Calculated properties

Formula	Symmetry	Method	Shear modulus [GPa]	Young's modulus [GPa]	experiment
Sc8ZrN9	I4/mmm	r2SCAN meta-GGA	173	411	-
(C₂H₆)(S₁₂)	R-3m, no. 166	r²SCAN+rVV10	5	13	-
Zr₆Nb₂C₇	P4₃32, no. 212	r2SCAN meta-GGA	157	380	-
Hf3GeO8	I-42m	r2SCAN meta-GGA	72	197	-
MgZn₃TeS₃	Pmn2₁, no. 31	r²SCAN+rVV10	26	69	-
ZrAgIn	Pnma	r2SCAN meta-GGA	34	92	-
scheelite ScVO₄	-	r2SCAN meta-GGA	52	143	-
ScCo3B	Pm-3m	r2SCAN meta-GGA	97	244	-
ScH2Br	P21/c	r2SCAN meta-GGA	12	29	-
Li₂Ag₈Pb₅Mg₅S₂₀	C2, no. 5	r²SCAN+rVV10	13	36	-
CoAlO₃	R32, no. 155	r2SCAN meta-GGA	167	414	-
ZrPtAu	P-4m2, no. 115	r2SCAN meta-GGA	68	182	-
rock-salt NiO	-	r2SCAN meta-GGA	101	262	shear modulus 90.77 GPa (single crystal, 298 K), Young's modulus 220 GPa (298 K, fully dense)
VRuSi	Pnma	r2SCAN meta-GGA	101	260	-
Li₂Ca(CO₃)₂·2H₂O	P2₁/c, no. 14	r²SCAN+rVV10	25	65	-
NbSiAs	P4/nmm	r2SCAN meta-GGA	103	255	-
Ta₂V₄O₁₅	P4/n, no. 85	r2SCAN meta-GGA	44	99	-
Ba₃Ge₂Si₂Te	P2₁/m, no. 11	r²SCAN+rVV10	14	37	-
Cu4S3	P63/m	DFT (PBEsol)	14	40	-
Mn9Pt2B8	Immm	r2SCAN meta-GGA	143	350	-
Ti₃NbN₄	Cmmm, no. 65	r2SCAN meta-GGA	185	462	-
SnS₂	Pnma, no. 62	r²SCAN+rVV10	26	67	-
GdO	P6₃/mmc, no. 194	r²SCAN+rVV10	93	230	-
RuOs₂Te₆	Pbca, no. 61	r²SCAN+rVV10	96	234	-
Ca4Th3Sn2As8	R-3m	r²SCAN+rVV10	42	102	-
MoGaGe2	I4/mmm	r²SCAN+rVV10	64	164	-
Pr₃Cu₄Sn₄	Immm, no. 71	r2SCAN meta-GGA	52	128	-
MgCu₃	R-3m, no. 166	r2SCAN meta-GGA	43	113	-
Pb₂TiOF₆	C2/m, no. 12	r2SCAN meta-GGA	22	57	-
Sc2AsP	P4/nmm	r2SCAN meta-GGA	65	159	-
BaSrO₂	R-3m, no. 166	r²SCAN+rVV10	47	120	-
LiGeSi2As3	C2/m	r²SCAN+rVV10	17	43	-